First-principles data

| Formula | Space group | Case | Method | Remark | Result | measured |
|---|---|---|---|---|---|---|
| VFeCoBe intermetallic | F-43m, #216 | - | r2SCAN | - | magnetic moment per atom 0.00 μB per atom | - |
| beryllium nickel sulfide BeNi3S4 | Pmm2, #25 | - | a learned potential, on a structure that the potential relaxed and DFT didn't | - | equilibrium volume V0 from ML force field relaxation only (no DFT relaxation) 15.41 Å³/atom; energy of formation ΔEf from a machine-learned interatomic potential at the geometry optimized with that potential rather than DFT -0.609 eV per atom; MLIP energy above competing phases (MLIP-relaxed structure, no DFT relaxation) 71 meV atom⁻¹ | - |
| sodium iron palladium oxide Na3Fe2PdO6 | C2/m, #12 | - | r2SCAN+U | - | density 4.87 g/cm3; energy relative to competing phases 36 meV atom⁻¹ | - |
| Ce6CoBi2 intermetallic | P2_1/c, #14 | - | r2SCAN | - | theoretical electronic band gap 0.00 eV | - |
| cesium vanadium fluoride CsVF3 | Pm-3m, #221 | - | r2SCAN+U | - | density 5.09 g/cm3; energy relative to competing phases 11 meV atom⁻¹ | - |
| rhombohedral CsGeBr3 | R3m | - | r2SCAN+rVV10 | - | bulk elastic modulus 15 GPa | - |
| Sr2CuO3 | Immm | - | r2SCAN+rVV10 | - | maximum magnetic moment on an individual atom 0.45 μ_B; saturation magnetisation μ_0M_s 0.00 T; energy of the lowest non-ferromagnetic order relative to the ferromagnetic state -74 meV per magnetic atom | ordered moment = 0.06 μB (for Cu) |
| barium titanium vanadium oxide Ba2TiVO6 | P4/mmm, #123 | double counting: following, kelvin: 600 | PBEsol+DMFT at 600 K, paramagnetic | - | Eg (DMFT, paramagnetic) 0.0 eV; DMFT mass enhancement 1/Z 2.0; DMFT-calculated electronic heat capacity coefficient per f.u. 22.2 mJ/(mol K²); maximum persistent local moment μ_loc (one Cartesian component, paramagnetic DMFT) 0.7 μ_B; largest DMFT instantaneous local moment m_inst along the spin quantisation axis 1.60 μ_B | - |
| rubidium gold sulfide RbAuS | C2/c, #15 | - | r2SCAN+rVV10 | - | magnetic moment per atom 0.00 μB per atom | - |
| strontium lanthanum aluminum oxide Sr2LaAlO5 | I4/mcm, #140 | - | r2SCAN | - | formation energy per atom -3.27 eV per atom | - |
| tantalum vanadium oxide TaVO5 | P4/n, #85 | - | r2SCAN | - | magnetic moment per atom 0.00 μB per atom | - |
| uranium vanadium carbide U2VC3 | R-3m, #166 | - | r2SCAN | - | density 12.46 g/cm3; energy relative to competing phases 79 meV atom⁻¹; cohesion energy 6.73 eV per atom; total DOS at the Fermi energy 0.92 per eV per atom | - |
| La6O5I6 | Pmm2, #25 | - | HSE06 | - | theoretical smallest direct gap 1.64 eV | - |
| K2CoPdF6 | P4/mmm | element: Pd | PBEsol+U+V (U and V by linear response) | - | PBEsol+U+V band gap 4.07 eV | - |
| LuAlSe3 | Pnma | - | r2SCAN+rVV10 | - | volume per atom 27.1 Å³/atom | - |
| BaCdAu2(CN)6 | P1, #1 | gap: HSE06, wavelength: 589, thickness: 500 | an independent-particle absorption spectrum (r2SCAN, shifted to HSE06's gap) | - | theoretical energy of the absorption threshold above the fundamental gap 1.16 eV; spread of the absorption onset energy E_onset between polarisations 1.50 eV; linear absorption coefficient at a wavelength of 589 nm 0.00 per μm; theoretical maximum solar cell efficiency for a film 500 nm thick 1.2 %; real part of the complex refractive index at 589 nm 1.89; birefringence Δn at 589 nm 0.235 | - |
| Na2Mn2OS2 | I4/mmm | - | r2SCAN | - | volume per atom 17.0 Å³/atom | - |
| Mg2NiGa intermetallic | F-43m, #216 | - | r2SCAN | - | bulk elastic modulus 82 GPa | - |
| thallium iodide TlI | Fm-3m, #225 | - | r2SCAN | - | density 6.27 g/cm3; energy relative to competing phases -321 meV atom⁻¹; cohesion energy 2.43 eV per atom | TlI (Cmcm): cohesive energy = 425 kJ/mol (heats of formation); TlI (β): density = 7.3 g/cm³ |
| cesium chromium chloride Cs2CrCl6 | I4/mmm, #139 | - | r2SCAN+U | - | density 3.24 g/cm3; energy relative to competing phases 59 meV atom⁻¹ | - |
| thorium protactinium phosphide ThPa4P5 | I4/m, #87 | - | r2SCAN | - | modulus of rigidity (G) 66 GPa; elastic modulus (E) 169 GPa | - |
| tantalum vanadium germanide Ta2V3Ge | P6_3/mmc, #194 | - | r2SCAN | - | density 10.90 g/cm3; cohesion energy 5.92 eV per atom; total DOS at the Fermi energy 1.14 per eV per atom | - |
| SrPbFe4O8 | P31m | - | r2SCAN | - | magnetic moment per atom 0.00 μB per atom | - |
| Zr2Co3Al | P-3m1 | - | r2SCAN | - | formation energy per atom -0.42 eV per atom | - |
| holmium sulfide Ho2S3 | R-3, #148 | - | r2SCAN+rVV10 | 4f levels left out | theoretical smallest direct gap 2.98 eV | Ho2S3 (monoclinic, P21/m): band gap = 2.58 eV |
| double perovskite Sr2CaIrO6 | - | - | r2SCAN | - | magnetic moment per atom 0.00 μB per atom | - |
| inverse perovskite Pr3InN | - | - | r2SCAN+rVV10 | - | volume per atom 25.9 Å³/atom | volume = 25.14 Å³/atom (diffraction) |
| MgHf2O5 | Imm2 | - | HSE06 | - | volume per atom 11.7 Å³/atom | - |
| molybdenum manganese aluminum silicide MoMn2Al2Si4 | C222, #21 | - | r2SCAN | - | modulus of rigidity (G) 136.9 GPa; elastic modulus (E) 332 GPa | - |
| RbK2CrO4 | I-42m | - | r2SCAN+U | - | formation energy per atom -1.95 eV per atom | - |
| Ti2Co3Si | P63/mmc | - | the learned potential PET-OMATPES, at its own relaxed structure and not DFT's | - | volume V after geometry optimisation with a machine-learned force field 12.06 Å³/atom; MLIP formation energy (MLIP-relaxed structures) -0.510 eV per atom; ΔE_MLIP vs. competing phases (all phases MLIP-relaxed) 98 meV atom⁻¹ | - |
| iron fluoride FeF3 | Pnma, #62 | element: Fe | PBEsol+U+V | - | mean linear-response U 5.99 eV; average metal–ligand intersite Hubbard V from linear response 1.40 eV; PBEsol+U+V d-orbital weight at the VBM 15 % | - |